DFT results

Formula  Space group  System  Functional  Result  measured
orthorhombic Zr2MgAl  Cmmm  same cell size and shape as Zr2ZnAl  N12-SX  density of states within about 0.2 eV of the Fermi energy 0.512 states/eV per atom  -
orthorhombic TaZr2TiN2  Amm2  -  DFT-PBEsol  density of states within about 0.2 eV of the Fermi energy 0.446 states/eV per atom; orientationally averaged unscreened plasma frequency 3.650 eV; direction-averaged ρλ 15.86 10⁻¹⁶ Ω m²  -
Pt  Fm-3m  +3% uniaxial strain along [111]  SCAN+rVV10  density of states within about 0.2 eV of the Fermi energy 1.538 states/eV per atom; mean Fermi velocity ⟨v_F⟩ 4.802 10⁵ m/s; orientationally averaged unscreened plasma frequency 9.382 eV; in-plane Drude plasma frequency 9.716 eV; intraband plasma energy for polarisation parallel to the c axis 8.673 eV; direction-averaged ρλ 3.616 10⁻¹⁶ Ω m²  unstrained Pt (Fm-3m): plasma energy 6.6 eV (300 K, infrared Drude fit); unstrained Pt (fcc, Fm-3m): plasma energy 5.15 eV (optical)
trigonal Ni2In3  P-3m1  under biaxial strain of +2% in the (11-20) plane  hybrid DFT (HSE06)  density of states within about 0.2 eV of the Fermi energy 0.277 states/eV per atom; mean biaxial stress (tension positive) 3.222 GPa  -
HfIr2Si2  I4/mmm  on the lattice of HfNi2Si2  hybrid DFT (HSE06)  density of states within about 0.2 eV of the Fermi energy 0.227 states/eV per atom  -
tetragonal Ru2Al3  I4/mmm  under uniaxial strain of -2% in the [100] direction  r2SCAN+rVV10+SOC  density of states within about 0.2 eV of the Fermi energy 0.257 states/eV per atom; elastic strain energy 4.861 meV/atom; longitudinal stress in uniaxial tension (+) or compression (−) -6.041 GPa  -
tetragonal Fe2B  I4/mcm  -  DFT (r2SCAN)  density of states within about 0.2 eV of the Fermi energy 0.467 states/eV per atom; spin polarization near the Fermi level -51.66 %; maximum atom-resolved spin moment 2.491 μB  ordered moment 1.9 μB (tetragonal CuAl2-type, for Fe)
SrAgLiSi2  I-4m2  on the lattice of SrAgCuSi2  DFT-PBEsol  density of states within about 0.2 eV of the Fermi energy 0.345 states/eV per atom; orientationally averaged unscreened plasma frequency 5.008 eV; in-plane Drude plasma frequency 4.599 eV; intraband plasma energy for polarisation parallel to the c axis 5.739 eV; direction-averaged ρλ 13.99 10⁻¹⁶ Ω m²; resistivity–mean free path product in the basal plane 16.30 10⁻¹⁶ Ω m²  -
Ni3Ga2Al  P4/mmm  -  DFT (r2SCAN)  density of states within about 0.2 eV of the Fermi energy 0.416 states/eV per atom; orientationally averaged unscreened plasma frequency 6.928 eV; in-plane Drude plasma frequency 7.081 eV; intraband plasma energy for polarisation parallel to the c axis 6.612 eV; direction-averaged ρλ 7.692 10⁻¹⁶ Ω m²; resistivity–mean free path product in the basal plane 7.468 10⁻¹⁶ Ω m²  -
tetragonal YHfIn2  P4/mmm  -  DFT-PBEsol  density of states within about 0.2 eV of the Fermi energy 0.807 states/eV per atom; mean Fermi velocity ⟨v_F⟩ 3.574 10⁵ m/s; orientationally averaged unscreened plasma frequency 4.107 eV; in-plane Drude plasma frequency 3.673 eV; intraband plasma energy for polarisation parallel to the c axis 4.859 eV; direction-averaged ρλ 14.55 10⁻¹⁶ Ω m²  -
La2ZnGe  Fm-3m  -  AM05  density of states within about 0.2 eV of the Fermi energy 0.664 states/eV per atom; mean Fermi velocity ⟨v_F⟩ 3.811 10⁵ m/s  -
orthorhombic Sc2Fe2Al  Immm  -  DFT-PBEsol  density of states within about 0.2 eV of the Fermi energy 0.904 states/eV per atom; spin polarization near the Fermi level -22.90 %; modulus of rigidity (Hill average) 45.14 GPa; Young's modulus E in the Hill approximation 120.0 GPa; maximum atom-resolved spin moment 0.593 μB; Poisson's ratio ν_H in the Hill approximation 0.329  -